Q: What does MACE-MPA-0+D3(BJ) (machine-learned potential) give for monoclinic zirconia (-4.5% uniaxial strain along [001], other dimensions held)?
A: The strain energy per atom is 14.77 meV atom⁻¹ and the axial stress under uniaxial loading (tensile positive) is -8.571 GPa.

Q: What does DFT (r2SCAN) give for MoP2 (Cmc21)?
A: The near-Fermi-level density of states (DOS, window half-width ≈ 0.2 eV) is 0.160 states/eV per atom.

Experiment gives InIrLi2 (Fm-3m) a volume of 17.01 Å³/atom (diffraction).
Q: What does DFT (LDA) give for tetragonal InIrLi2 (I4/mmm)?
A: The atomic volume is 14.3 Å³ per atom.

Task: estimate the DFT-PBEsol result for monoclinic Ba2InTe4 (P2_1/m) (+1% biaxial strain in the (001) plane).
Answer: computed bandgap 0.00 eV